First-principles data

TiSnPtTe6 (R3) / r²SCAN+D3(BJ) / volume per atom: 29 A^3/atom
Hf10Ga6N (P-31m) / DFT (r2SCAN) / volume per atom: 18 A^3/atom
MgZnS2 (P-4m2), -0.75% biaxial strain in the (001) plane / hybrid DFT (HSE06) / volume per atom: 21 A^3/atom
D0a MoNi3 / SevenNet-0 (machine-learned potential) / volume per atom: 12 A^3/atom; vs measured: volume 11.90 Å³/atom (diffraction)
C9H5N (P-1, No. 2), P = 1 GPa / HSE06+D3(BJ) / volume per atom: 10 A^3/atom; vs measured: C9H5N (P-1) at ambient pressure: volume 11.57 Å³/atom (173 K, diffraction)
Zn2SSe (I41/amd) / MACE-MPA-0 (machine-learned potential) / volume per atom: 18 A^3/atom
U-Tl compound UTl3 (Pm-3m, No. 221) / DFT (r2SCAN) / volume per atom: 27 A^3/atom; vs measured: volume 25.54 Å³/atom (diffraction)
MgSn2Zn3O6 (P4mm) / rev-vdW-DF2 / volume per atom: 16 A^3/atom
palladium platinum zinc oxide Pd2PtZn2O8 (C2/m, No. 12) / MACE-MPA-0 (machine-learned potential) / volume per atom: 12 A^3/atom
ordered MnGa0.2Al0.8 (P4/mmm, No. 123) / DFT (r2SCAN) / volume per atom: 14 A^3/atom
Mn-Al-Sn compound MnAl6Sn2 (P-62m, No. 189) / r²SCAN+rVV10 / volume per atom: 18 A^3/atom
Cr-Co compound Cr2Co (Fd-3m, No. 227) / DFT-PBEsol / volume per atom: 11 A^3/atom
Ir8Ni (I4/mmm), +0.75% uniaxial strain along [100] / DFT-PBEsol / volume per atom: 14 A^3/atom
Fe-Pd-Ni compound Fe3Pd2Ni (Imma, No. 74), +0.8% biaxial strain parallel to (001) / DFT-PBEsol / volume per atom: 13 A^3/atom
silver tin chloride Ag2SnCl6 (R-3, No. 148), -3% biaxial strain parallel to (0001) / r²SCAN+D3(BJ) / volume per atom: 23 A^3/atom
W-Re compound W8Re (I4/mmm, No. 139) / GFN1-xTB (tight binding) / volume per atom: 17 A^3/atom
In2Ga2AsSb3 (R-3m, No. 166) / r²SCAN-L / volume per atom: 25 A^3/atom
Pd-Au-Ga compound Pd3Au2Ga2 (C2/m, No. 12), uniaxial strain ∥ [001]: -1% / hybrid DFT (HSE06) (remark: doubtful: the cells may differ in a second way, such as a distortion that only some of them made, so their differences needn't come from the stated change) / volume per atom: 16 A^3/atom
C28H18N2O2 (P21/c, No. 14), P = 6 GPa / MACE-MPA-0+D3(BJ) (machine-learned potential) / volume per atom: 8 A^3/atom; vs measured: C28H18N2O2 (P21/c) at ambient pressure: volume 9.75 Å³/atom (296 K, diffraction)
calcium tungsten selenide CaWSe4 (P2/c, No. 13) / DFT (r2SCAN) / volume per atom: 26 A^3/atom
tungsten chromium boride W3CrB4 (Imm2, No. 44), uniaxial strain ∥ [100]: +1.5% / MACE-MPA-0 (machine-learned potential) / volume per atom: 10 A^3/atom
C14H6Br2O2 (P-1, No. 2) / r²SCAN+D3(BJ) / volume per atom: 12 A^3/atom; vs measured: volume 11.91 Å³/atom (100 K, diffraction)
Ag2SnSbS4 (P2/m) / DFT (r2SCAN) / volume per atom: 21 A^3/atom
barium bismuth sulfide Ba4Bi2S (I4/mmm, No. 139) / SG4 / volume per atom: 43 A^3/atom
lanthanum palladium copper oxide La2PdCuO6 (R-3, No. 148), +3% biaxial strain parallel to (0001) / mBEEF / volume per atom: 13 A^3/atom
Zr2GeC MAX phase (P63/mmc, No. 194) / hybrid DFT (HSE06) / volume per atom: 16 A^3/atom
potassium tetrafluoroaurate(III) (KAuF4) (P4/mmm, No. 123) / DFT (r2SCAN) / volume per atom: 19 A^3/atom; vs measured: KAuF4 (I4/mcm): volume 17.01 Å³/atom (diffraction)
ruthenium bismuth bromide RuBi4Br2 (I4/m, No. 87) / rev-vdW-DF2 (remark: doubtful: the cell's symmetry or starting geometry may have kept it from a lower structure) / volume per atom: 31 A^3/atom
HfZr3P4 (P-3m1), P-3m1 order with 5% unlike pairs / DFT (r2SCAN) / volume per atom: 18 A^3/atom
LaIrSbO6 (P312, No. 149) / DFT-PBEsol / volume per atom: 14 A^3/atom
strontium silver iridium fluoride SrAg2IrF8 (P2/m, No. 10) / SevenNet-l3i5 (machine-learned potential) (remark: doubtful: it relaxed to a cell whose proportions differ from the given one's by over 8%) / volume per atom: 16 A^3/atom
Ca6SbP5 (P31m, No. 157) / DFT (r2SCAN) / volume per atom: 26 A^3/atom